{"formula": "perovskite polymorph of SrTiO3", "case": "(001) film at +3% biaxial strain, space group Ima2, pseudocubic axes a ≤ b", "xc": "r²SCAN+rVV10", "remark": "not checked against measurements", "cell parameter a [Å]": 4.014, "b-axis length [Å]": 4.014, "unit cell parameter c [Å]": 3.816, "V_cell/Z [Å3]": 61.50, "average bond angle at anions shared by neighboring octahedra [degrees]": 167.8}
{"formula": "Sn-substituted perovskite SrTiO3 (1 Sn on Ti sites per 8 formula units)", "case": "stress-free, space group R3, pseudocubic axes a ≤ b ≤ c", "xc": "DFT-LDA", "remark": "not checked against measurements", "cell parameter a [Å]": 3.874, "b-axis length [Å]": 3.874, "unit cell parameter c [Å]": 3.874, "V_cell/Z [Å3]": 58.12, "average bond angle at anions shared by neighboring octahedra [degrees]": 167.9, "largest deviation of α, β or γ from 90° [degrees]": 0.2}
{"formula": "layered hexagonal (held flat) GaN with Lu on 16.7% of the cation sites", "case": "clamped to the wurtzite phase's (0001) plane at -2% biaxial strain, one quasi-random Ga40Lu8N48 cell", "xc": "DFT (PBEsol)", "remark": "not checked against measurements", "unit-cell parameter a [Å]": 3.203, "c lattice parameter [Å]": 5.582}
{"formula": "polar orthorhombic (Pca21) Hf0.5Zr0.5O2 with Gd on 6.25% of the cation sites and Ta on 6.25% of the cation sites", "case": "stress-free, one quasi-random Hf14Zr14Gd2Ta2O64 cell", "xc": "DFT (PBEsol)", "remark": "not checked against measurements", "unit-cell parameter a [Å]": 5.252, "b-axis lattice constant [Å]": 5.051, "c lattice parameter [Å]": 5.071}
{"formula": "wurtzite ZnO with Li on 25% of the cation sites and Ga on 25% of the cation sites", "case": "stress-free, one quasi-random Zn24Li12Ga12O48 cell", "xc": "r²SCAN+rVV10", "remark": "not checked against measurements", "unit-cell parameter a [Å]": 3.186, "c lattice parameter [Å]": 5.098}
{"formula": "SrSn", "sg": "Cmcm", "case": "axes c < a < b", "xc": "RPBE", "a-axis lattice constant [Å]": 5.162, "cell length b [Å]": 12.358, "unit-cell parameter c [Å]": 4.610, "expt.": "a = 5.033, b = 12, c = 4.493 Å (diffraction, on the paper's own axes)"}
{"formula": "wurtzite AlN with Ca on 8.33% of the cation sites and O on 8.33% of the anion sites", "case": "stress-free, one quasi-random Al44Ca4N44O4 cell", "xc": "DFT-LDA", "remark": "not checked against measurements", "unit-cell parameter a [Å]": 3.141, "c lattice parameter [Å]": 4.964}
{"formula": "rock salt GaN with Ge on 12.5% of the cation sites and compensating vacancies on 4.17% of the cation sites", "case": "stress-free, one quasi-random Ga40Ge6N48 cell", "xc": "DFT (r2SCAN)", "remark": "not checked against measurements", "unit-cell parameter a [Å]": 4.220}
{"formula": "wurtzite-structure AlN containing 8.33 at.% magnesium and 8.33 at.% silicon relative to total cations", "case": "(0001) film at +2% biaxial strain, one quasi-random Al40Mg4Si4N48 cell", "xc": "DFT-LDA", "remark": "not checked against measurements", "unit-cell parameter a [Å]": 3.156, "c lattice parameter [Å]": 4.886}
{"formula": "halite-structured Al0.75Sc0.25N with a cation-site Zn occupancy of 18.8% and compensating nitrogen vacancies making up 6.25% of the N sublattice", "case": "stress-free, one quasi-random Al27Sc12Zn9N45 cell", "xc": "DFT (r2SCAN)", "remark": "not checked against measurements", "unit-cell parameter a [Å]": 4.234}
{"formula": "C15 CuBe2", "xc": "DFT (r2SCAN)", "a-axis lattice constant [Å]": 5.961, "expt.": "a = 5.94 Å (C15 (Cu2Mg type))"}
{"formula": "polar orthorhombic (Pca21) Hf0.5Zr0.5O2 with Ba on 3.12% of the cation sites and compensating vacancies on 1.56% of the O sites", "case": "(111) film at +3% biaxial strain, one quasi-random Zr16Hf15BaO63 cell", "xc": "DFT (r2SCAN)", "remark": "not checked against measurements", "unit-cell parameter a [Å]": 5.364, "b-axis lattice constant [Å]": 5.123, "c lattice parameter [Å]": 5.152}